Simulation summary

GaP [P63mc], lattice fixed to that of GaAs / DFT-LDA (remark: without LO-TO splitting) / top optical phonon 320 cm⁻¹ [experimental value: unstrained GaP (zinc blende, F-43m): highest zone-centre phonon 367 cm⁻¹ (Raman spectroscopy)]
WMoS2Se2 [P3m1], +2% uniaxial strain along [11-20] / GFN1-xTB (tight binding) / mean electron mass 0.93 electron masses
B1 KI / r2SCAN meta-GGA / bulk modulus 12 GPa [experimental value: bulk modulus 11.7 GPa (rocksalt, 293 K)]
alpha-Si3N4, -3% isotropic strain within the (0001) plane / DFT (PBE) / calculated smallest direct gap 5.234 eV [experimental value: unstrained Si3N4 (P31c): optical gap 5.6 eV (powder, diffuse reflectance edge)]
Fe3Al [Fm-3m], at 12 GPa / MACE-MPA-0 (machine-learned potential) / volume 11 Å³ per atom
Ni2IrFe [Fm-3m] / MACE-MPA-0 (machine-learned potential) / volume 12 Å³ per atom
TiVGa5 [Pmc21], -1% biaxial strain in the (010) plane / r2SCAN meta-GGA / density of states within about 0.4 eV of the Fermi level 0.434 states/eV per atom / energy relative to the unstrained cell 2.763 meV/atom / mean in-plane stress, positive in tension -2.797 GPa
Pb4Sn4C5Ge3 [P3m1] / rev-vdW-DF2 / energy of formation 0.9 eV per atom
RhRu11 [Amm2], -2.4% isotropic strain within the (010) plane / r2SCAN meta-GGA / volume 13 Å³ per atom
NbLaPb2O6 [C2/m], -0.5% isotropic strain within the (010) plane / DFT (PBE) / lattice constant a 10.09 Å / lattice constant b 5.999 Å / lattice constant c 6.246 Å / density 7.816 g/cm³ / mean distance to the nearest neighbour 2.144 Å / shortest distance from Pb to its first shell of neighbours 2.488 Å
AuAsF4 [Cmmm] / HSE06@PBE / calculated smallest direct gap 2.567 eV
AlScYN3 [Cm], +3% strain applied along the [010] axis / DFT-LDA (remark: doubtful: the gap is so narrow that the bands may be inverted) / hole mass (harmonic mean over directions) 0.415 m_e
PbO, isolated sheet, biaxial in-plane strain ε = +1.5% / WC / electron affinity 2.1 eV
ordered Si0.25Ge0.75C [P-43m], -1% strain applied along the [001] axis / AM05 / calculated smallest direct gap 1.564 eV
Pb2Cs2Cl5Br [Cmmm], shear strain of +4.5% between the [010] and [100] directions / PET-OMat-S (machine-learned potential) / energy relative to the unstrained cell 0.846 meV/atom / shear stress 0.172 GPa
ilmenite NbNaO3 / vdW-DF-C09 / calculated smallest direct gap 3.998 eV [experimental value: NbNaO3 (Pbcm): smallest direct gap 4.45 eV (295 K, spectroscopic ellipsometry)]
La2CdS4 [Fd-3m] / optB88-vdW / lowest optical phonon at the zone centre (negative if imaginary) 21.92 cm⁻¹
Al4PAs3 [Amm2] / SevenNet-0 (machine-learned potential) (remark: without LO-TO splitting) / top optical phonon 372 cm⁻¹
ZrSe2, isolated sheet / WC / electron affinity 5.3 eV
In2AgAu2 [P3m1], (0001) biaxial strain, ε∥ = +4.5%, ε⊥ = 0 / DFT-LDA (remark: doubtful) / density of states within about 0.2 eV of the Fermi level 0.354 states/eV per atom
NbCrN2 [R-3m], under 5 GPa pressure / r2SCAN meta-GGA (remark: doubtful: it relaxed to a cell whose proportions differ from the given one's by over 8%) / density of states within about 0.2 eV of the Fermi level 0.491 states/eV per atom / mean Fermi velocity 4.321 10⁵ m/s / spin polarisation near the Fermi level 36.88 % / largest spin moment on one atom 2.688 μB
ordered Sc0.5Al0.5N [P4/mmm], +2.4% isotropic strain within the (100) plane / GW (G0W0@LDA) / calculated band gap 1.7 eV
Hf2N2O [Cmc21], on the lattice of Ti2N2O / DFT (PBE) / mean distance to the nearest neighbour 1.965 Å / mean distance from the Hf site to its 4 nearest neighbours 1.999 Å
NbAlCs4Br12 [R-3m] / SevenNet-l3i5 (machine-learned potential) / bulk modulus 7 GPa